Relaxed structures from a DFT study of Sn on S's site in PbS (Fm-3m)

They can include metastable forms and reference structures, such as a clean host or a free molecule. Learned potentials proposed many of the starting structures, and made any amorphous part.

A periodic cell (Pb64S63Sn, charge +2), relaxed in r2SCAN+rVV10:
128
Lattice="-11.8838 0 11.8838 0 11.8838 11.8838 -11.8838 11.8838 0" pbc="T T T"
Pb -5.944 5.946 0.001
Pb -8.918 8.934 0.023
S -8.875 9.174 2.932
S -2.825 2.94 2.97
Pb -0.076 2.986 2.968
S -6.085 5.946 2.979
Pb -8.93 5.981 2.987
Pb -3.071 5.959 2.975
Pb -11.914 8.94 2.986
Pb -5.966 8.935 2.974
S -11.88 11.829 2.973
S -5.954 2.969 5.917
Pb -14.86 8.913 5.945
S -5.987 8.908 5.937
S -8.915 11.829 5.938
Pb -17.809 11.886 5.933
S -14.853 11.877 5.941
Pb -8.922 2.995 5.956
S -2.974 5.94 5.975
Pb -11.917 5.955 5.974
Pb -5.979 5.954 5.952
S -11.925 8.945 5.982
Pb -8.929 8.94 5.971
Pb -2.989 8.952 5.988
Pb -11.895 11.879 5.952
Pb -5.954 11.879 5.955
Pb -14.861 14.833 5.955
S -11.909 14.902 5.967
Pb -8.911 14.869 6.018
S -8.895 5.891 6.059
Pb -12.059 17.822 6.116
S -8.916 8.909 8.843
S -8.912 14.825 8.766
S -8.905 2.958 8.875
S -11.894 5.936 8.879
Pb -8.921 5.946 8.89
S -5.965 5.934 8.906
Pb -14.857 5.95 8.913
Pb -3.002 5.954 8.943
Pb -17.805 8.909 8.912
S -14.854 8.908 8.911
Pb -11.888 8.913 8.917
Pb -5.957 8.929 8.903
S -2.985 8.912 8.926
Pb -0.047 8.952 8.93
S -17.824 11.878 8.905
Pb -14.85 11.867 8.907
S -11.884 11.877 8.91
Pb -8.917 11.861 8.899
S -5.942 11.882 8.907
Pb -2.979 11.883 8.92
Pb -17.794 14.838 8.882
S -14.846 14.849 8.903
Pb -11.898 14.832 8.919
S -11.917 17.824 8.915
Pb -8.918 17.843 9.013
Pb -20.744 14.74 11.721
Pb -5.871 5.966 11.811
S -11.87 2.955 11.883
S -14.864 5.936 11.89
Pb -11.917 5.927 11.895
S -17.823 8.9 11.881
Pb -14.855 8.909 11.862
S -11.881 8.915 11.937
Pb -8.896 8.943 11.895
S -5.928 8.91 11.87
Pb -17.797 11.849 11.854
S -20.788 11.856 11.869
S -14.848 11.878 11.882
Pb -11.876 11.886 11.866
S -8.909 11.895 11.865
Pb -5.937 11.89 11.878
S -2.966 11.882 11.883
Pb -0.014 11.879 11.895
S -17.793 14.837 11.851
Pb -14.826 14.838 11.851
S -11.86 14.853 11.896
Pb -8.908 14.872 11.899
S -5.939 14.85 11.881
S -14.848 17.819 11.907
Pb -11.896 17.838 11.92
Pb -14.846 20.814 11.898
S -11.88 20.792 11.929
S -8.922 17.83 12.026
S -8.872 5.865 12.075
Sn -20.279 16.63 14.336
S -12.184 5.802 14.729
S -8.74 9.209 14.681
Pb -5.954 8.944 14.836
Pb -12.039 9.067 14.846
S -17.811 11.854 14.845
S -5.923 11.894 14.85
Pb -8.9 11.963 14.841
Pb -17.664 14.739 14.801
S -14.818 14.842 14.847
Pb -5.959 14.873 14.849
S -8.857 15.009 14.798
S -18.017 17.748 14.813
S -12.002 17.775 14.837
S -14.843 8.917 14.859
Pb -20.802 11.9 14.86
Pb -14.854 11.879 14.856
S -11.887 11.865 14.856
Pb -11.899 14.879 14.863
Pb -14.833 17.83 14.861
S -14.785 20.792 14.857
Pb -14.842 23.744 14.857
Pb -9.794 6.827 15.736
S -14.865 11.891 17.824
S -8.915 11.865 17.828
S -17.825 14.839 17.811
Pb -14.854 14.865 17.848
S -11.885 14.89 17.827
S -14.822 17.82 17.835
S -17.879 20.798 17.823
S -11.968 8.985 17.91
Pb -11.925 11.897 17.866
Pb -17.838 17.81 17.857
Pb -20.789 20.95 17.98
S -20.672 17.686 18.126
S -11.883 11.892 20.806
Pb -8.915 11.879 20.795
Pb -17.811 14.849 20.784
S -14.851 14.851 20.793
Pb -11.907 14.865 20.794
S -17.833 17.819 20.805
S -20.802 20.801 20.784
Pb -14.843 14.849 23.752

A periodic cell (Pb64S63Sn, charge +4), relaxed in r2SCAN+rVV10:
128
Lattice="-11.8838 0 11.8838 0 11.8838 11.8838 -11.8838 11.8838 0" pbc="T T T"
S -5.966 5.916 2.916
Pb -5.925 2.971 2.968
S -2.767 2.964 2.973
Pb -8.909 5.958 2.967
Pb -2.996 5.957 2.971
Pb -5.921 8.883 2.97
S -8.913 9.11 2.97
Pb -8.932 11.83 2.992
S -11.877 11.886 2.965
Pb -11.929 14.827 2.991
S -5.933 2.968 5.945
S -8.912 5.941 5.943
Pb -5.935 5.941 5.917
S -2.979 5.935 5.929
Pb -11.887 5.961 5.944
S -11.879 8.909 5.936
S -5.943 8.901 5.933
Pb -17.801 11.875 5.948
S -14.852 11.882 5.937
S -8.91 11.887 5.931
S -11.87 14.851 5.926
Pb -0.071 5.948 6.013
Pb -8.927 8.913 5.969
Pb -2.962 8.914 5.962
Pb -5.927 11.804 6.018
Pb -11.899 11.861 5.957
Pb -14.848 14.835 5.968
Pb -8.933 14.826 5.986
S -8.917 14.849 8.708
S -8.94 2.941 8.834
S -5.928 5.95 8.817
Pb -5.933 2.981 8.876
S -11.866 5.936 8.919
Pb -8.901 5.946 8.876
Pb -2.931 5.946 8.873
Pb -14.846 5.969 8.904
Pb -17.795 8.92 8.904
S -14.852 8.913 8.909
Pb -11.889 8.906 8.915
S -8.907 8.9 8.919
Pb -5.933 8.949 8.873
S -2.967 8.913 8.908
Pb -0.02 8.915 8.905
S -17.828 11.897 8.92
Pb -14.858 11.875 8.916
S -11.881 11.882 8.908
Pb -8.928 11.851 8.906
S -5.945 11.889 8.921
Pb -2.964 11.859 8.906
Pb -11.911 14.835 8.905
S -14.864 14.857 8.921
Pb -5.923 14.851 8.942
S -11.873 17.818 8.919
Pb -8.913 17.841 8.937
Pb -9.234 2.652 11.496
Pb -5.723 6.16 11.664
S -11.957 2.945 11.823
S -20.819 11.812 11.829
S -14.797 5.943 11.876
Pb -11.904 5.947 11.871
S -8.756 5.872 11.947
Pb -17.808 5.96 11.865
Pb -14.847 8.919 11.853
S -11.869 8.901 11.882
Pb -8.9 8.946 11.875
Pb -2.932 8.949 11.875
S -17.824 8.968 11.88
S -5.932 9.003 11.872
Pb -0.077 11.804 11.869
Pb -17.819 11.865 11.877
S -14.864 11.897 11.884
Pb -11.891 11.875 11.858
S -8.913 11.875 11.879
Pb -5.94 11.905 11.882
S -2.981 11.889 11.885
Pb -14.819 14.864 11.874
S -11.889 14.852 11.873
Pb -8.911 14.855 11.866
S -5.967 14.902 11.907
Pb -3.001 14.851 11.865
S -17.89 15.009 11.945
S -14.761 17.834 11.868
Pb -11.859 17.824 11.877
S -8.86 17.799 11.905
S -11.877 20.785 11.883
Pb -8.913 20.766 11.863
Sn -19.56 16.083 13.615
S -17.892 17.757 14.694
S -14.867 8.895 14.848
Pb -5.934 8.946 14.841
Pb -11.969 8.984 14.85
S -11.852 11.912 14.843
S -8.837 14.927 14.777
Pb -14.819 17.83 14.842
S -14.863 20.784 14.848
S -11.95 5.989 14.873
S -8.938 8.987 14.878
S -17.776 11.813 14.875
Pb -14.78 11.795 14.852
Pb -8.91 11.922 14.852
S -5.941 11.875 14.853
S -14.778 14.825 14.88
Pb -11.842 14.854 14.853
S -11.889 17.823 14.851
Pb -11.912 20.797 14.869
Pb -14.848 23.735 14.87
Pb -9.225 6.322 15.165
Pb -17.44 14.536 15.174
S -11.88 8.914 17.82
S -14.847 11.881 17.822
Pb -11.893 11.867 17.835
S -8.903 11.913 17.79
S -11.847 14.859 17.787
Pb -8.912 14.853 17.782
Pb -17.813 17.831 17.844
S -14.863 17.82 17.805
S -17.825 20.785 17.809
Pb -14.857 20.79 17.83
S -17.767 14.829 17.896
Pb -14.781 14.854 17.912
S -20.818 17.875 17.89
Pb -20.792 20.868 17.91
Pb -11.971 14.854 20.722
S -17.82 17.826 20.736
Pb -20.794 23.678 20.721
S -11.882 11.881 20.787
S -14.871 14.859 20.811
S -20.791 20.78 20.808

A periodic cell (Pb64S63Sn, charge -1, atomic moments summing to 0.6 μB), relaxed in r2SCAN+rVV10:
128
Lattice="-11.8838 0 11.8838 0 11.8838 11.8838 -11.8838 11.8838 0" pbc="T T T"
Pb -2.96 2.973 0.016
S -3.076 2.972 2.976
Pb -0.03 3.028 3.015
Pb -2.985 5.935 2.976
S -5.926 5.956 2.975
S -8.907 8.846 2.976
Pb -11.877 8.923 2.978
Pb -5.934 8.897 2.974
Pb -8.855 11.833 3.032
Pb -14.842 11.898 2.978
S -11.894 11.869 2.985
Pb -2.98 2.972 5.94
Pb -5.937 5.942 5.948
Pb -11.888 11.886 5.934
S -5.927 2.973 5.958
S -2.967 5.949 5.951
S -8.91 5.956 5.959
S -11.881 8.914 5.952
Pb -8.91 8.897 5.951
S -5.934 8.914 5.951
Pb -2.967 8.916 5.95
S -14.852 11.883 5.951
S -8.908 11.863 5.963
Pb -8.948 14.801 5.984
S -11.9 14.858 5.971
S -8.908 2.971 8.81
Pb -11.869 2.973 8.925
Pb -5.944 2.972 8.904
S -11.879 5.947 8.92
Pb -8.908 5.936 8.9
S -5.934 5.949 8.917
S -14.849 8.915 8.92
Pb -11.88 8.916 8.92
S -8.906 8.916 8.92
Pb -5.935 8.916 8.918
S -2.964 8.917 8.921
Pb -20.791 11.898 8.926
S -17.818 11.882 8.917
Pb -14.849 11.888 8.919
S -11.879 11.883 8.923
Pb -8.907 11.895 8.937
S -5.934 11.885 8.919
S -14.848 14.858 8.921
Pb -11.871 14.859 8.933
Pb -5.946 14.858 8.912
Pb -14.85 17.827 8.919
S -11.879 17.832 8.923
Pb -8.908 17.816 8.911
S -8.904 14.861 9.03
S -11.899 2.979 11.87
Pb -8.87 3.03 11.854
S -14.849 5.947 11.889
Pb -11.885 5.932 11.884
S -8.906 5.968 11.876
Pb -20.79 8.923 11.892
S -17.817 8.914 11.887
Pb -14.848 8.915 11.889
S -11.879 8.917 11.89
Pb -8.905 8.934 11.887
S -5.933 8.916 11.888
Pb -23.733 11.913 11.919
S -20.784 11.87 11.875
Pb -17.835 11.885 11.881
S -14.846 11.883 11.889
Pb -11.878 11.89 11.89
S -8.904 11.875 11.881
Pb -5.93 11.895 11.896
S -2.961 11.884 11.889
S -17.798 14.857 11.868
Pb -14.835 14.858 11.898
S -11.886 14.859 11.882
Pb -8.901 14.862 11.906
S -5.935 14.857 11.89
Pb -17.812 17.828 11.903
S -14.846 17.832 11.89
Pb -11.87 17.832 11.899
S -8.905 17.829 11.896
Pb -5.943 17.819 11.883
Pb -14.842 20.806 11.894
S -11.878 20.801 11.89
Pb -8.963 5.997 14.804
Pb -17.786 14.802 14.82
S -11.892 5.969 14.863
S -14.848 8.916 14.863
Pb -11.882 8.934 14.863
S -8.906 8.985 14.863
S -17.806 11.862 14.86
Pb -14.832 11.896 14.862
S -11.887 11.876 14.864
Pb -8.903 11.906 14.865
S -5.942 11.885 14.86
Sn -20.791 14.857 14.862
S -14.738 14.86 14.864
Pb -11.863 14.863 14.867
S -8.907 14.857 14.862
Pb -5.952 14.852 14.855
S -17.803 17.845 14.854
Pb -14.858 17.816 14.86
S -11.872 17.83 14.863
Pb -8.913 17.808 14.857
Pb -17.823 20.79 14.86
S -14.848 20.8 14.863
S -11.88 8.917 17.836
Pb -17.815 11.899 17.837
S -14.849 11.885 17.835
Pb -11.873 11.895 17.838
S -8.909 11.885 17.827
Pb -5.946 11.882 17.823
Pb -14.857 14.858 17.822
S -11.879 14.858 17.834
Pb -8.914 14.853 17.816
Pb -23.749 17.829 17.84
S -20.798 17.845 17.848
Pb -17.85 17.801 17.802
S -14.853 17.831 17.835
Pb -11.886 17.82 17.826
Pb -20.793 20.791 17.83
S -17.818 20.797 17.834
Pb -14.857 20.792 17.829
S -17.799 14.851 17.854
Pb -14.843 11.893 20.809
S -11.88 11.884 20.808
S -14.848 14.858 20.804
S -17.817 17.831 20.799
Pb -14.856 17.822 20.796
Pb -23.759 20.806 20.811
S -20.79 20.799 20.804
Pb -17.823 20.792 20.795

A periodic cell (Pb27S26Sn, charge +2), relaxed in r2SCAN+rVV10 with forces of up to 0.14 eV/Å left:
54
Lattice="8.9129 0 -8.9129 0 8.9129 -8.9129 8.9129 8.9129 0" pbc="T T T"
Pb 14.8 14.773 -17.782
Pb 8.963 6.021 -14.85
S 8.926 8.931 -14.882
Sn 12.3 12.429 -14.894
S 14.216 14.174 -14.861
Pb 14.881 17.765 -14.837
Pb 8.903 2.974 -11.877
S 8.911 5.94 -11.91
Pb 2.983 8.926 -11.87
S 5.95 8.881 -11.877
Pb 8.92 8.885 -11.898
S 11.908 9.027 -11.886
S 8.997 11.894 -11.904
Pb 14.825 14.782 -11.876
Pb 11.874 6.05 -11.811
Pb 6.026 11.83 -11.818
S 14.919 11.813 -11.835
Pb 11.854 11.901 -11.77
Pb 8.876 14.874 -11.813
S 11.851 14.945 -11.847
S 8.974 2.961 -8.972
S 5.906 5.868 -8.977
Pb 5.978 8.835 -8.955
S 2.962 9.014 -8.951
S 11.929 11.982 -9.034
Pb 8.892 5.946 -8.95
Pb 2.951 6.027 -8.93
S 11.85 6.016 -8.918
S 8.902 8.905 -8.923
Pb 11.892 8.912 -8.926
S 14.836 8.867 -8.897
S 5.966 11.801 -8.923
Pb 14.91 11.824 -8.94
Pb 8.877 11.875 -8.95
S 8.9 14.834 -8.94
Pb 8.896 17.803 -8.914
Pb 8.864 2.97 -5.97
S 8.66 5.898 -5.969
Pb 8.961 8.93 -5.958
Pb 3.058 8.993 -5.954
S 11.939 9.307 -5.97
S 9.166 11.906 -6.008
S 6.119 2.698 -5.925
Pb 3.011 3.09 -5.932
Pb 5.892 5.86 -5.925
S 2.776 6.199 -5.931
Pb 11.488 6.344 -5.853
S 5.926 8.625 -5.931
Pb 6.274 11.501 -5.856
S 8.933 8.93 -3.015
S 3.042 3.067 -2.899
S 5.906 5.872 -2.905
Pb 5.969 8.837 -2.897
Pb 2.99 2.934 -0.151

A periodic cell (Pb64S63Sn, charge +2), relaxed in r2SCAN+rVV10:
128
Lattice="-11.8838 0 11.8838 0 11.8838 11.8838 -11.8838 11.8838 0" pbc="T T T"
Pb -11.886 11.892 0.02
Pb -5.884 2.983 2.969
S -2.825 2.985 2.969
S -6.051 5.852 2.985
Pb -3.046 5.948 2.982
Pb -8.904 5.982 2.977
Pb -5.925 8.86 2.982
Pb -11.897 8.972 2.975
S -8.89 9.062 2.972
Pb -14.803 11.875 2.976
S -11.884 11.89 2.971
Pb -8.873 3.004 5.928
S -5.896 2.952 5.929
S -8.942 5.976 5.935
S -11.877 8.929 5.949
S -14.845 11.884 5.946
Pb -11.883 11.882 5.932
S -8.906 11.944 5.948
Pb -14.854 14.851 5.949
Pb -5.952 5.944 6
S -3.027 5.936 5.951
Pb -11.899 5.966 5.965
Pb -0.062 5.975 6.007
Pb -8.915 8.918 5.958
S -5.94 8.881 5.959
Pb -2.975 8.913 5.969
Pb -17.8 11.864 5.956
Pb -5.924 11.854 5.986
S -11.822 14.872 5.962
Pb -8.977 14.851 6.054
S -8.877 14.879 8.747
Pb -11.898 2.98 8.916
S -11.912 5.951 8.917
Pb -17.808 8.902 8.904
S -14.852 8.911 8.912
Pb -11.896 8.931 8.915
S -8.91 8.943 8.913
Pb -5.929 8.906 8.941
S -2.968 8.91 8.924
Pb -0.016 8.935 8.925
S -17.819 11.868 8.917
Pb -14.834 11.864 8.911
S -11.877 11.895 8.913
Pb -8.905 11.873 8.915
S -5.934 11.864 8.919
Pb -2.955 11.869 8.923
Pb -17.754 14.838 8.933
S -14.822 14.852 8.915
Pb -11.9 14.863 8.919
Pb -14.869 17.838 8.948
S -11.913 17.836 8.921
S -8.891 2.993 9.01
S -5.979 5.917 8.992
Pb -8.933 6.001 8.952
Pb -8.9 2.92 11.729
S -17.771 14.811 11.848
Pb -14.844 2.966 11.879
S -11.815 2.985 11.88
S -14.902 5.937 11.867
Pb -11.921 5.957 11.859
S -8.969 6.005 11.872
S -17.828 8.878 11.882
Pb -14.852 8.905 11.87
S -11.88 8.931 11.892
Pb -8.91 8.949 11.878
S -5.948 8.9 11.897
Pb -17.794 11.834 11.853
S -20.783 11.947 11.877
S -14.842 11.883 11.89
Pb -11.87 11.896 11.862
Pb -5.924 11.871 11.88
S -2.962 11.886 11.883
S -8.902 11.97 11.883
S -5.902 14.841 11.885
Pb -14.799 14.853 11.871
S -11.806 14.874 11.882
Pb -8.883 14.884 11.919
Pb -17.895 17.77 11.919
S -14.882 17.814 11.89
Pb -5.95 17.818 11.867
Pb -11.911 17.851 11.887
S -8.945 17.875 11.895
Pb -14.864 20.784 11.906
S -11.879 20.814 11.886
S -8.743 15.01 14.836
Sn -20.279 15.356 14.832
Pb -11.891 3.085 14.854
S -12.123 5.937 14.861
Pb -9.316 6.332 14.914
S -14.827 8.925 14.859
Pb -11.938 9.007 14.858
Pb -5.953 8.97 14.862
S -8.87 9.2 14.851
S -17.839 11.685 14.861
S -5.937 11.736 14.86
Pb -14.769 11.837 14.863
Pb -20.713 11.857 14.855
S -11.894 11.875 14.854
Pb -8.891 11.962 14.857
Pb -17.414 14.488 14.851
S -14.531 14.871 14.861
Pb -11.793 14.886 14.866
S -18.446 17.245 14.861
Pb -14.823 17.797 14.865
S -12.053 17.831 14.862
S -14.83 20.801 14.859
S -11.878 8.934 17.824
S -14.843 11.88 17.828
S -8.901 11.962 17.835
S -17.747 14.809 17.835
Pb -14.805 14.855 17.845
S -11.783 14.874 17.843
Pb -17.884 17.763 17.829
S -14.886 17.813 17.817
S -17.831 20.778 17.827
Pb -14.862 20.783 17.816
Pb -8.911 8.966 17.856
Pb -11.873 11.901 17.855
S -20.869 17.885 17.864
S -17.856 17.803 20.741
S -11.876 11.896 20.796
Pb -17.774 14.838 20.77
S -14.823 14.852 20.797
Pb -14.866 17.834 20.787
Pb -20.816 17.877 20.789
S -20.793 20.823 20.794
Pb -20.788 23.743 20.787
Pb -20.799 20.796 23.762

A periodic cell (Pb27S26Sn, charge +2), relaxed in r2SCAN+rVV10 with forces of up to 0.18 eV/Å left:
54
Lattice="8.9129 0 -8.9129 0 8.9129 -8.9129 8.9129 8.9129 0" pbc="T T T"
Pb 8.916 5.988 -14.889
S 8.88 8.977 -14.871
S 14.911 14.911 -14.894
Pb 5.973 8.9 -14.847
Pb 11.89 8.966 -14.815
Sn 11.804 12.487 -14.433
S 11.89 14.211 -12.494
S 8.876 5.843 -11.93
S 11.912 8.62 -11.898
S 5.963 8.846 -11.876
Pb 8.893 8.816 -11.861
S 8.921 11.783 -11.869
Pb 8.982 14.75 -11.949
Pb 14.894 14.772 -11.91
Pb 11.916 17.74 -11.882
Pb 6.019 11.804 -11.805
S 14.907 11.787 -11.818
Pb 11.993 11.503 -11.54
S 11.87 5.838 -9.184
Pb 6.046 14.836 -8.972
S 8.861 2.916 -8.862
S 5.933 5.91 -8.93
Pb 8.905 5.902 -8.936
Pb 3.003 6.001 -8.885
S 2.962 8.9 -8.901
Pb 5.946 8.857 -8.914
S 8.923 8.864 -8.934
Pb 11.883 8.892 -8.894
S 14.826 8.892 -8.9
Pb 8.885 11.837 -8.943
Pb 14.885 11.853 -8.924
S 8.904 14.795 -8.944
Pb 8.928 17.769 -8.939
S 5.929 11.858 -8.843
S 11.823 11.865 -8.645
Pb 12.05 6.348 -6.389
S 3.006 6.227 -6.16
Pb 6.038 6.027 -5.964
S 8.938 5.974 -5.981
Pb 6.025 11.867 -5.986
Pb 8.74 2.887 -5.944
S 5.987 3.041 -5.87
Pb 2.99 3.09 -5.903
Pb 8.912 8.885 -5.939
S 5.934 9.002 -5.921
S 11.846 9.332 -5.853
S 8.745 11.946 -5.891
Pb 3.021 5.838 -3.045
S 6.008 5.844 -3.016
Pb 6.036 8.822 -2.957
S 8.948 8.834 -2.99
Pb 8.905 11.798 -2.928
S 3 2.676 -2.769
Pb 2.965 2.918 -0.052

A periodic cell (Pb64S63Sn, charge +2), relaxed in r2SCAN+rVV10:
128
Lattice="-11.8838 0 11.8838 0 11.8838 11.8838 -11.8838 11.8838 0" pbc="T T T"
S -5.957 5.985 2.941
Pb -0.15 2.934 2.986
Pb -5.945 3.013 3.009
S -2.869 3.007 2.996
Pb -8.906 5.991 2.981
Pb -11.891 8.923 2.97
S -8.917 9.068 3.006
S -11.891 11.965 2.991
Pb -8.913 11.864 3.059
S -8.901 5.874 5.83
S -2.897 5.933 5.901
Pb -5.887 5.964 5.933
S -11.891 8.898 5.945
S -5.932 8.896 5.945
S -8.909 11.699 5.922
S -14.854 11.882 5.948
Pb -8.918 3.003 6.003
S -5.962 2.972 5.996
Pb -14.871 8.916 5.96
Pb -8.908 8.875 5.96
Pb -11.923 11.849 5.978
Pb -17.813 11.882 5.968
S -11.923 14.832 6.003
Pb -14.838 14.857 6.012
Pb -8.943 14.5 6.352
Pb -8.903 5.967 8.84
Pb -11.893 2.984 8.923
Pb -5.938 2.984 8.912
Pb -14.864 5.967 8.901
S -11.902 5.959 8.865
S -5.941 5.954 8.854
Pb -2.937 5.973 8.898
S -14.858 8.929 8.919
Pb -11.903 8.926 8.921
Pb -5.916 8.935 8.91
S -2.966 8.929 8.919
S -17.828 11.901 8.922
Pb -14.86 11.881 8.937
S -11.884 11.903 8.927
S -5.941 11.897 8.924
Pb -2.959 11.887 8.933
S -14.85 14.872 8.948
S -11.882 17.836 8.884
Pb -8.904 17.812 8.944
S -8.912 8.954 8.954
Pb -20.793 11.89 8.969
Pb -8.906 11.854 9.004
Pb -11.905 14.868 8.975
Pb -5.925 14.869 8.961
S -8.913 3.006 9.061
S -8.903 14.895 9.235
S -8.907 5.947 11.647
S -8.904 17.846 11.71
Pb -11.909 5.98 11.848
Pb -5.876 5.997 11.82
Pb -8.909 9.024 11.835
Pb -11.863 0.024 11.884
Pb -14.848 2.993 11.871
Pb -8.912 3.104 11.879
Pb -17.803 5.978 11.868
S -14.85 5.964 11.852
S -17.822 8.941 11.892
Pb -14.855 8.949 11.872
S -11.88 8.946 11.889
S -5.937 8.946 11.891
Pb -20.793 8.983 11.867
Pb -2.955 8.953 11.867
S -20.794 11.898 11.88
Pb -17.837 11.894 11.886
S -14.854 11.909 11.892
Pb -11.903 11.912 11.9
S -8.909 11.895 11.879
Pb -5.91 11.915 11.895
S -2.966 11.909 11.894
S -17.802 14.889 11.946
Pb -14.844 14.876 11.866
S -14.844 17.849 11.852
Pb -11.875 17.866 11.858
S -11.879 20.829 11.891
S -11.881 3.006 11.961
S -11.881 14.891 11.967
Pb -8.898 14.905 11.98
S -5.921 14.888 11.991
Pb -8.853 6.346 14.459
Pb -14.815 6.014 14.837
S -11.898 6.026 14.801
Pb -17.715 14.866 14.778
S -17.791 17.893 14.781
Pb -14.859 17.892 14.839
S -11.87 17.887 14.826
Pb -17.81 8.932 14.852
S -14.859 8.956 14.863
Pb -11.893 8.969 14.858
Pb -5.913 8.983 14.856
S -8.924 9.212 14.909
Pb -14.853 11.884 14.863
S -17.814 11.952 14.864
S -11.884 11.987 14.87
Pb -8.908 11.979 14.882
S -5.93 11.968 14.87
S -15.019 14.893 14.895
Pb -11.845 14.893 14.883
S -14.861 20.834 14.863
Pb -14.862 23.757 14.864
S -8.929 15.015 15.03
Sn -20.81 15.362 15.372
S -20.795 17.25 17.201
Pb -11.855 5.908 17.759
Pb -14.831 8.925 17.837
S -11.875 8.919 17.824
Pb -8.911 8.988 17.81
S -8.91 11.761 17.825
Pb -17.788 11.873 17.845
S -14.852 11.882 17.831
Pb -11.892 11.892 17.844
Pb -17.83 17.779 17.768
S -14.915 17.816 17.79
Pb -11.906 17.836 17.82
S -17.833 20.794 17.824
S -17.829 14.826 17.913
Pb -14.89 14.856 17.88
S -11.891 14.864 17.87
Pb -11.868 8.921 20.79
S -11.882 11.905 20.809
S -14.852 14.873 20.83
S -17.84 17.833 20.76
S -20.796 20.834 20.839
Pb -17.837 20.801 20.79

A periodic cell (Pb27S26Sn, charge +4), relaxed in HSE06 with forces of up to 0.16 eV/Å left:
54
Lattice="8.9129 0 -8.9129 0 8.9129 -8.9129 8.9129 8.9129 0" pbc="T T T"
Sn 13.111 13.014 -16.104
S 14.701 14.739 -15.008
S 8.884 8.882 -14.852
Pb 8.894 5.953 -14.813
Pb 11.817 8.82 -14.766
Pb 5.962 8.871 -14.826
Pb 8.83 11.806 -14.783
S 8.894 5.917 -11.873
S 5.91 8.892 -11.855
S 11.857 8.887 -11.87
Pb 5.957 11.859 -11.852
S 8.901 11.859 -11.875
Pb 5.954 5.957 -11.817
Pb 11.863 5.954 -11.849
Pb 2.964 8.846 -11.81
Pb 8.872 8.864 -11.828
Pb 11.822 11.804 -11.796
S 14.873 11.843 -11.815
Pb 17.749 11.865 -11.818
Pb 8.865 14.842 -11.821
S 11.85 14.877 -11.807
S 11.846 11.815 -9.066
S 5.974 6.04 -8.951
S 8.833 2.926 -8.94
Pb 8.861 5.958 -8.907
S 2.905 8.825 -8.919
Pb 5.954 8.893 -8.902
S 8.872 8.888 -8.901
Pb 11.874 8.869 -8.914
S 14.799 9.039 -8.874
Pb 8.893 11.854 -8.917
Pb 14.816 11.87 -8.877
S 5.898 12.097 -8.866
S 8.983 14.817 -8.899
Pb 11.857 14.834 -8.89
Pb 8.856 17.751 -8.898
S 12.022 5.825 -8.783
S 9.011 11.86 -5.953
S 6.091 2.901 -5.909
Pb 5.945 5.932 -5.897
S 8.836 5.952 -5.923
S 2.886 6.109 -5.873
S 5.929 8.836 -5.891
Pb 8.852 8.853 -5.911
S 11.859 8.972 -5.941
Pb 11.823 11.828 -5.867
Pb 11.605 6.289 -5.636
Pb 6.315 11.576 -5.589
S 2.972 2.96 -3.067
S 5.916 5.913 -3.041
S 8.888 8.896 -2.966
Pb 5.946 8.853 -2.906
Pb 2.611 2.645 -0.366
Pb 6.129 6.133 -0.168

A periodic cell (Pb27S26Sn, charge +2), relaxed in HSE06 with forces of up to 0.11 eV/Å left:
54
Lattice="8.9129 0 -8.9129 0 8.9129 -8.9129 8.9129 8.9129 0" pbc="T T T"
Sn 12.413 13.498 -15.38
S 14.643 14.643 -14.902
Pb 14.862 17.794 -14.88
Pb 8.937 5.981 -14.802
S 8.968 8.864 -14.832
Pb 11.819 8.951 -14.791
S 11.864 8.859 -11.95
S 8.967 5.932 -11.936
Pb 11.83 5.983 -11.905
S 5.909 8.864 -11.884
Pb 8.917 8.862 -11.892
Pb 6.017 11.803 -11.875
S 14.911 11.83 -11.902
S 8.936 11.881 -11.906
Pb 2.999 8.937 -11.753
Pb 11.898 11.837 -11.819
Pb 17.788 11.837 -11.845
Pb 14.85 14.791 -11.847
Pb 8.767 14.819 -11.737
S 11.994 14.698 -11.62
Pb 3.006 11.72 -9.108
S 11.912 11.758 -9.111
S 8.931 2.917 -8.967
S 2.979 8.801 -8.975
Pb 5.982 8.826 -8.956
Pb 8.909 11.806 -8.985
Pb 14.898 11.808 -8.953
Pb 5.987 14.805 -8.957
Pb 2.973 5.91 -8.876
S 5.956 5.867 -8.921
Pb 8.88 5.877 -8.903
S 8.913 8.862 -8.876
Pb 11.91 8.882 -8.923
S 14.876 8.858 -8.93
S 5.965 11.816 -8.936
S 8.913 14.787 -8.944
S 11.937 5.733 -8.695
S 12.094 9.27 -6.167
S 6.139 2.84 -5.967
Pb 8.846 2.919 -5.957
S 8.65 5.792 -6.045
Pb 8.782 8.934 -5.975
Pb 6.141 11.727 -5.976
S 9.01 11.815 -6.005
Pb 2.952 2.996 -5.913
Pb 5.904 5.908 -5.944
S 5.994 8.793 -5.947
S 2.825 6.25 -5.796
Pb 11.108 6.758 -5.159
S 3.038 2.894 -3.06
S 5.974 5.876 -2.965
Pb 5.966 8.878 -2.943
S 8.863 8.931 -2.921
Pb 8.884 8.879 -0.027
